Q: What does MEAM (force field) give for α-titanium [No. 194] (-0.8% (0001) biaxial strain)?
A: The lowest zone-center optical phonon frequency (negative if imaginary) is 168.1 cm^-1.

Q: What does DFT-LDA give for D022 titanium trialuminide [No. 139] (+0.75% (001) biaxial strain)?
A: The lowest zone-center optical phonon frequency (negative if imaginary) is 202.5 cm^-1.

Task: estimate the DFT (PBEsol) result for MgCdSe2 [P3m1].
Answer: lowest zone-center optical phonon frequency (negative if imaginary) 40.50 cm^-1, isotropic average of the lattice thermal conductivity tensor at 300 K 6.607 W m⁻¹ K⁻¹, lattice thermal conductivity perpendicular to the c axis at 300 K 6.921 W m⁻¹ K⁻¹, phonon thermal conductivity along the c-axis at 300 K 5.978 W m⁻¹ K⁻¹ and κ_l,avg (300 K, no isotope scattering) 6.793 W m⁻¹ K⁻¹

In the lab, unstrained PdTe2 (CdI2 type, P-3m1) shows a resistivity of 60 μΩ cm (ceramic, 300 K, electrical resistivity). In the lab, unstrained PdTe2 (CdI2-type trigonal, P-3m1) shows a resistivity of 36.8 μΩ cm (single crystal, in the basal plane, 300 K, four-probe resistivity). In the lab, unstrained PdTe2 (P-3m1) shows an electron–phonon coupling constant of 0.59 (polycrystal, by McMillan's formula, McMillan formula with mu* = 0.13).
Task: estimate the DFT (PBEsol) result for PdTe2 (palladium ditelluride) [No. 164] (+2.4% (0001) biaxial strain).
Answer: lowest zone-center optical phonon frequency (negative if imaginary) 71.37 cm^-1, basal-plane ρ_e-ph at 300 K 18.65 micro-ohm cm, phonon resistivity ρ_ph parallel to c at T = 300 K 23.43 micro-ohm cm, electron-phonon coupling parameter 0.521 and conduction-electron mean free path at 300 K 7.354 nm

Task: estimate the PET-OMat-S (machine-learned potential) result for LaAu2B2 [I4/mmm].
Answer: lowest zone-center optical phonon frequency (negative if imaginary) -28.55 cm^-1

Q: What does rev-vdW-DF2 give for 2H-MoSSe [P63mc] (+2% biaxial strain in the (0001) plane)?
A: The lowest zone-center optical phonon frequency (negative if imaginary) is 27.12 cm^-1, the isotropic average of the lattice thermal conductivity tensor at 300 K is 36.50 W m⁻¹ K⁻¹, the lattice thermal conductivity perpendicular to the c axis at 300 K is 52.98 W m⁻¹ K⁻¹, the phonon thermal conductivity along the c-axis at 300 K is 3.538 W m⁻¹ K⁻¹ and the κ_l,avg (300 K, no isotope scattering) is 41.00 W m⁻¹ K⁻¹.

Q: What does PBE+D3(BJ) give for CdI2 (cadmium(II) iodide) [No. 166]?
A: The lowest zone-center optical phonon frequency (negative if imaginary) is 52.08 cm^-1, the isotropic average of the lattice thermal conductivity tensor at 300 K is 1.015 W m⁻¹ K⁻¹, the lattice thermal conductivity perpendicular to the c axis at 300 K is 1.289 W m⁻¹ K⁻¹ and the κ_l,avg (300 K, no isotope scattering) is 1.016 W m⁻¹ K⁻¹.

Task: estimate the DFT (PBEsol) result for α-quartz SiO2 [P3121] (+3% biaxial strain in the (0001) plane).
Answer: lowest zone-center optical phonon frequency (negative if imaginary) 100.3 cm^-1